Q: What does r2SCAN give for Ca3Ga8 (Immm, #71) (+2% biaxial strain in the (001) plane, other dimensions held)?
A: The theoretical band gap is 0.00 eV.

Q: What does GFN1-xTB (tight binding) give for zirconium(IV) sulfide (ZrS2) (P4_2/nmc, #137)?
A: The theoretical band gap is 0.67 eV.
In the lab, ZrS2 (phase not stated) shows a band gap of 1.7 eV (bulk).

Q: What does r2SCAN give for NaSr2SiCl (P4mm, #99)?
A: The theoretical band gap is 0.00 eV.

Task: estimate the HSE06 result for ScZnGaO4 (R3m, #160).
Answer: theoretical band gap 3.44 eV

Q: What does HSEsol give for 2H-silver aluminum oxide?
A: The theoretical band gap is 2.92 eV.
Measurements on AgAlO2 (Pna21) find a band gap of 2.95 eV (powder).

Task: estimate the SCAN result for scandium tantalate (ScTaO4) (P-4m2, #115).
Answer: theoretical band gap 2.95 eV

Task: estimate the PBEsol result for Ta3VN4O4 (Cm, #8).
Answer: theoretical band gap 1.32 eV

Task: estimate the PBE result for ordered Ga0.5Al0.5P0.5Sb0.5 (P3m1, #156) (+3.38% shear strain between [1-100] and [0001]).
Answer: theoretical band gap 0.00 eV

Task: estimate the HSE06@PBE result for wurtzite silver(I) bromide.
Answer: theoretical band gap 2.32 eV
Experimentally, AgBr (phase not stated) has a band gap of 2.7 eV (50 K).

Q: What does GW (G0W0@PBE) give for Mg2CdZnO4 (P3m1) (+4.5% shear strain between [1-100] and [0001])?
A: The theoretical band gap is 2.06 eV.

Task: estimate the LDA result for tantalum(V) oxide (Ta2O5) (Pmmn, #59).
Answer: theoretical band gap 2.19 eV
In the lab, Ta2O5 (phase not stated) shows a band gap of 4.0 eV (approximate).

Task: estimate the PBE result for InGaAl2P4 (Pm).
Answer: theoretical band gap 1.31 eV

Task: estimate the PBEsol result for ordered YSc0.5In0.25Ga0.25N2 (Cm, #8) (-3.6% biaxial strain in the (001) plane, other dimensions held).
Answer: theoretical band gap 0.55 eV

Task: estimate the HSE03 result for a nanosheet of nickel monoxide (NiO) (remark: doubtful: the run may have ended in a false, metastable or unconverged electronic or spin state).
Answer: theoretical band gap 0.00 eV

Task: estimate the LDA result for Fe2PtPd (Pmm2) (on the lattice of Fe2PtNi).
Answer: theoretical band gap 0.00 eV

Task: estimate the PBEsol result for KInOSe (Pmm2, #25) (-1.2% uniaxial strain along [100]).
Answer: theoretical band gap 0.00 eV

Q: What does HSE06@PBE give for CdSb2 (Pna2_1, #33)?
A: The theoretical band gap is 0.98 eV.

Q: What does r2SCAN+D3(BJ) give for Ga6Al2TeSe7 (P3m1) (+1% biaxial strain in the (10-10) plane, other dimensions held)?
A: The theoretical band gap is 0.82 eV.

Q: What does rev-vdW-DF2 give for ZrSiCSn (P3m1, #156) (on the lattice of GeSiCSn)?
A: The theoretical band gap is 0.00 eV.

Task: estimate the rSCAN result for carbon (C) (Ia-3, #206) (+2.4% biaxial strain in the (110) plane).
Answer: theoretical band gap 2.74 eV
As measured, unstrained C (diamond, Fd-3m) has a band gap of 5.4 eV (300 K).

Task: estimate the PBEsol result for Ga2Cu (P4/mmm, #123).
Answer: theoretical band gap 0.00 eV

Q: What does r2SCAN give for Ta3W2C5 (R-3m, #166) (+1.5% biaxial strain in the (0001) plane)?
A: The theoretical band gap is 0.00 eV.

Task: estimate the GW (G0W0@PBE) result for wurtzite boron phosphide.
Answer: theoretical band gap 1.66 eV
Measurements on BP (zinc blende, F-43m) find a band gap of 2.0 eV.

Q: What does r2SCAN give for RuCuAl4 (P4/nmm, #129) (-2% biaxial strain in the (001) plane)?
A: The theoretical band gap is 0.00 eV.

Q: What does r2SCAN give for ordered Ge0.625Si0.375 (Cm, #8) (+3% biaxial strain in the (001) plane) (remark: doubtful: the gap is so narrow that the bands may be crossed or inverted)?
A: The theoretical band gap is 0.13 eV.

Q: What does HSE06@PBE give for CaSrSn2O6 (Fm-3m)?
A: The theoretical band gap is 3.32 eV.

Task: estimate the SCAN result for gamma′-Fe4C (Pm-3m, #221) (spins ferromagnetic).
Answer: theoretical band gap 0.00 eV

Q: What does SCAN give for ordered In0.5Al0.5Sb (R3m, #160) (+1.5% biaxial strain in the (0001) plane, other dimensions held)?
A: The theoretical band gap is 0.43 eV.

Task: estimate the PBE result for Sr2ZrSnO6 (I4/m, #87).
Answer: theoretical band gap 4.15 eV

Task: estimate the PBE result for Sr2ZrTiO6 (I4/m) (at 8 GPa).
Answer: theoretical band gap 2.79 eV

Task: estimate the HSE06 result for ordered MoS0.25Se1.25Te0.5 (Pm, #6).
Answer: theoretical band gap 0.93 eV

Q: What does revTPSS give for Al3NPAs (P3m1, #156)?
A: The theoretical band gap is 0.00 eV.